1. NbMoAs$_2$ (space group C2), 3/3 SL: mBEEF calculated band gap E$_g$ 0.0 eV
2. MoWRhCo (space group Pmmm), 2/2 SL: DFT (PBEsol) calculated band gap E$_g$ 0.0 eV
3. TaW2 (space group Fd-3m): r2SCAN meta-GGA calculated band gap E$_g$ 0.0 eV
4. InN (space group F-43m): TPSS calculated band gap E$_g$ 0.0 eV [lab value: band gap 0.61 eV (zincblende, direct)]
5. alpha-elemental chromium: M06-SX calculated band gap E$_g$ 0.0 eV [lab value: band gap 0 eV (a metal, no gap)]
6. Ti2GaC MAX phase (space group P63/mmc): DFT (PBEsol) calculated band gap E$_g$ 0.0 eV
7. PbZnSbF (space group P4/nmm): HSE06 hybrid DFT calculated band gap E$_g$ 0.0 eV
8. PbMgSeTe (space group P6$_3$mc): AM05 calculated band gap E$_g$ 1.2 eV
9. Hg3ZnSeSTe2 (space group P3m1), 2 + 2 superlattice: r2SCAN meta-GGA calculated band gap E$_g$ 0.0 eV
10. RhAuCd$_2$In$_2$ (space group P4/mmm), 2/2 SL: HSE06 hybrid DFT calculated band gap E$_g$ 0.0 eV
11. Sr4Ag4AsPBi2 (space group P3m1), 2 + 2 superlattice: HSE06 hybrid DFT calculated band gap E$_g$ 0.0 eV
12. ordered SrGe$_{0.25}$Si$_{0.75}$ (space group Pmm2): HSE12s+SOC calculated band gap E$_g$ 0.0 eV